rhombohedral In3Ga2Sb5 [#160] ((0001) biaxial strain, ε = -1%) was studied in MACE-MPA-0 (machine-learned potential), where its volume per atom equals 33 A^3/atom.

A sheet of Sb was studied in LDA (remark: doubtful: differences from other cells or methods may come from unequal k-meshes, smearings or other settings), where its mean 2D Young's modulus equals 37.90 N/m.

tetragonal HfZrNb2O8 [#115] ((001) biaxial strain, ε = -2%) was studied in PET-MAD-S 1.6 (machine-learned potential), where its volume per atom equals 10 A^3/atom.

monoclinic Fe2Co3Ni [#8] ((100) biaxial strain, ε = +2.25%) was studied in EAM (force field), where its E(ε) − E(0) equals 7.945 meV per atom and its average in-plane normal stress (+ tensile, − compressive) equals 4.937 GPa.

Sr2N [R-3m] (on the lattice of Ca2N) was studied in r²SCAN, where its near-Fermi-level density of states (DOS, window half-width ≈ 0.2 eV) equals 0.317 states/eV per atom and its ⟨v_F⟩ equals 4.620 10⁵ m/s.

monoclinic Cd3HgZnTe5 [#8] was studied in GGA-PBEsol, where its enthalpy of formation equals -0.3 eV/atom.

Within GGA-PBEsol, hexagonal HfNbNi6 [#187] (in the HfZrNi6 lattice) is found to have an average nearest-neighbour interatomic distance of 2.530 Å and a mean distance between the niobium site and the 12 closest atoms of 2.618 Å.

Ge2ZrNbO6 [Pmm2] (at 3 GPa) was studied in GGA-PBEsol, where its near-Fermi-level density of states (DOS, window half-width ≈ 0.2 eV) equals 0.225 states/eV per atom.

Within GFN1-xTB (tight binding), trigonal CGeSi6 [#156] is found to have a near-Fermi-level density of states (DOS, window half-width ≈ 0.2 eV) of 0.087 states/eV per atom.

Within r²SCAN+rVV10, BaHfTi2O7 [Imma] (at 16 GPa) (remark: doubtful: the result may have an error that comes from the set-up or the analysis) is found to have an electron band mass of 0.89 m0.

Within GW (G0W0@PBE), rhombohedral ScAlO3 [#155] is found to have a calculated energy gap of 7.0 eV.

Within GGA-PBE, monoclinic Fe9Au2Ga10 [#12] is found to have a highest spin moment of any atom of 2.280 μB.

trigonal HfZrS4 [#164] (-1.6% strain applied along the [1-100] axis) was studied in LDA (VWN), where its hole eff. mass (directional harmonic avg.) equals 0.572 m0.

MgHgH3F [Amm2] was studied in PET-MAD-S 1.6 (machine-learned potential) (remark: without LO-TO splitting), where its highest phonon wavenumber at q = 0 (without LO–TO splitting) equals 1441 1/cm.

Within vdW-DF-cx, orthorhombic NbMoV2O8 [#47] ((001) biaxial strain, ε = +1.6%) is found to have a near-Fermi-level density of states (DOS, window half-width ≈ 0.4 eV) of 0.555 states/eV per atom, a spin polarisation in the vicinity of the Fermi level of 58.92 % and a highest spin moment of any atom of 1.568 μB.

YTaO4 [P-4m2] was studied in SevenNet-l3i5 (machine-learned potential) (remark: without LO-TO splitting), where its highest phonon wavenumber at q = 0 (without LO–TO splitting) equals 653 1/cm. When YTaO4 (M fergusonite (monoclinic)) is measured, the highest zone-centre phonon is 825 cm⁻¹ (Raman-active modes only, Raman spectroscopy).

orthorhombic tridymite (SiO2) [#20] (+0.75% strain applied along the [100] axis) was studied in PBE+D3(BJ), where its E(ε) − E(0) equals -0.015 meV per atom and its uniaxial normal stress (compression negative) equals 0.435 GPa.

A sheet of GaTe was studied in GGA-PBEsol, where its E_vac − E_VBM equals 5.3 eV.

trigonal SnZn3O4 [#156] was studied in GGA-PBEsol, where its enthalpy of formation equals -1.3 eV/atom.

Within RPBE, cubic TaW [#221] (remark: doubtful: it includes the strain energy of another functional's geometry) is found to have an enthalpy of formation of -0.1 eV/atom.

Within GGA-PBE, trigonal Pb2Si6C5Ge3 [#156] is found to have a volumetric mass density of 5.494 g/cc, an average nearest-neighbour interatomic distance of 2.114 Å, a lattice parameter a of 3.217 Å, a c lattice constant of 29.03 Å and an average first-shell bond length around the Pb site of 2.321 Å.

Within PBE+D3(BJ), TiPt2Se6 [P-3m1] is found to have an enthalpy of formation of -0.6 eV/atom.

Within r²SCAN+rVV10, orthorhombic PdSe2 [#61] (remark: without LO-TO splitting) is found to have a highest phonon wavenumber at q = 0 (without LO–TO splitting) of 230 1/cm. When it is measured, the highest zone-centre phonon is 271.5 cm⁻¹ (orthorhombic puckered pentagonal layered, 300 K, Raman).

ZnGa6SiN8 [Pm] (at 9 GPa) was studied in PET-OMat-S (machine-learned potential), where its volume per atom equals 11 A^3/atom.